ordered Rb₀.₅Li₀.₅O₃ (space group C2/m) | r²SCAN | volume: 14.0 Å³/atom
YWB4 (space group P6/mmm) | PET-OMat-S (machine-learned potential) | lowest optical phonon at the zone centre (negative if imaginary): 142.0 cm⁻¹
La₂Co₃Ni (space group R3̄m) | WC | net moment: 0.23 μB/atom
ZrNbAl₃Ga (space group R3m) | PBEsol | bulk modulus: 135 GPa
IrAgCu₂ (space group P4/mmm), at 10 gigapascals | PBEsol | volume: 12.8 Å³/atom
ordered Rb₀.₇₅K₀.₂₅I₂ (space group Cm) | r²SCAN | elastic Debye temperature: 76.88 K
Li₂HgSnTe₄ (space group I4̄2m) | HSE06 | calculated band gap: 1.24 eV
Ga2Al2PSb3 (space group R3m) | PET-OMat-S (machine-learned potential) | shear modulus (Hill average): 29.41 GPa | Young's modulus (Hill average): 74.06 GPa | elastic constant C11: 93.45 GPa | elastic constant C12: 32.13 GPa | elastic constant C13: 25.78 GPa | elastic constant C33: 107.1 GPa
BaSn₂S₃ (space group I4/mmm) | HSE06 | density: 4.705 g/cm³ | mean distance to the nearest neighbour: 2.833 Å | lattice constant a: 4.279 Å | lattice constant c: 18.15 Å | mean distance from the Ba site to its 6 nearest neighbours: 3.083 Å; vs experimental value: BaSn2S3 (β, orthorhombic): density = 4.819 g/cm³ (powder, experimental, below X-ray density)
Mg2GeSi (space group Amm2) | HISS (remark: doubtful) | mean Fermi velocity: 8.283 10⁵ m/s
ordered Cd₀.₂₅Zn₀.₇₅O (space group P4̄m2), under uniaxial strain of -0.5% in the [001] direction | HSE06 | calculated smallest direct gap: 1.832 eV | energy relative to the unstrained cell: 0.056 meV/atom | uniaxial stress, positive in tension: -0.270 GPa; vs experimental value: Cd0.25Zn0.75O (alloy, P63mc): band gap = 2.46 eV (film, near-band-edge luminescence)
Ti3NbMoAl3 (space group P4mm) | rMS-RPBEl (remark: doubtful: it includes the strain energy of another functional's geometry) | energy of formation: -0.21 eV/atom
ordered BaSrTiTe₃.₅Se₀.₅ (space group P1), at 4 gigapascals | PBEsol | lowest optical phonon at the zone centre (negative if imaginary): 29.54 cm⁻¹
ordered In₀.₇₅Ga₀.₁₂₅Al₀.₁₂₅Sb (space group R3m) | PET-OMAD-S (machine-learned potential) | bulk modulus: 42 GPa
TaNb₂N₃ (space group P6₃/mmc) | HISS | density of states within about 0.4 eV of the Fermi level: 0.137 states/eV per atom
HfPd₆Zn (space group P4/mmm), (001) plane strained biaxially by +1.5% | r²SCAN | lattice constant a: 4.004 Å | lattice constant c: 7.634 Å | density: 11.97 g/cm³ | mean distance to the nearest neighbour: 2.754 Å | shortest distance from Hf to its first shell of neighbours: 2.790 Å | longest distance from Hf to its first shell of neighbours: 2.831 Å
ZrAlGe (space group P6̄2m) | r²SCAN | volume: 17.6 Å³/atom
AgPt₃ (space group Pmmm) | PET-OMAD-S (machine-learned potential) | volume: 15.3 Å³/atom; vs experimental value: AgPt3 (Pm-3m): volume = 14.83 Å³/atom (diffraction)
Y6O (space group P-31m) | SevenNet-l3i5 (machine-learned potential) | shear modulus (Hill average): 7.82 GPa | Young's modulus (Hill average): 21.89 GPa | elastic constant C11: 59.95 GPa | elastic constant C12: 22.51 GPa | elastic constant C13: 27.26 GPa | elastic constant C33: 52.03 GPa
Nb₃CuAu₂Zn₆ (space group Cmmm) | PBEsol | bulk modulus: 151 GPa
VCl₃ (space group R3̄c) | SCAN | largest spin moment on one atom: 1.918 μB
InGa₂BSb₃P (space group Cm), (010) plane strained biaxially by +2% | PBEsol | volume: 25.5 Å³/atom
TaRuAl (space group Imma) | r²SCAN (remark: without LO-TO splitting) | top optical phonon: 531 cm-1
Nb₂SnSe₆ (space group P3̄m1) | r2SCAN+D3(BJ) | energy of formation: -0.74 eV/atom